* CdHgZn2S4 in P3m1, at 2 GPa: DFT-PBE volume change -3.177 %
* tetragonal Li₄CaSe₂I₂ in P4/mmm, lattice parameters set to Li₄SrSe₂I₂ values: DFT-PBEsol (remark: without LO-TO splitting) highest-frequency Γ mode without LO–TO splitting 406 1/cm
* tetragonal MgTiOs₂C₄ in P4mm: DFT-PBE heat of formation 0.4 eV per atom
* tetragonal platinum dialuminide in I4/mmm, -2% (001) biaxial strain: DFT-PBE V/N 15 Å³/atom; vs expt.: unstrained PtAl2 (Fm-3m): volume = 17.20 Å³/atom (diffraction)
* rhombohedral In₂SeS in R3m: DFT (LDA) arithmetic mean of the Voigt and Reuss shear moduli 18.67 GPa, E_VRH 48.05 GPa, C11 76.27 GPa, C12 27.32 GPa, C13 22.25 GPa
* hexagonal WMoSe₄ in P6̄m2, +2.4% (0001) biaxial strain: PET-MAD-S 1.6+D3(BJ) (machine-learned potential) V/N 22 Å³/atom
* trigonal Sn₃STe₂ in P3̄m1, -1% uniaxial deformation along [0001]: DFT-PBEsol E(ε) − E(0) 0.403 meV atom⁻¹, σ (uniaxial, tension positive) -0.451 GPa
* tetragonal TaNbN₂ in I4₁/amd: DFT-PBE density of states within about 0.2 eV of the Fermi energy 0.424 states/eV per atom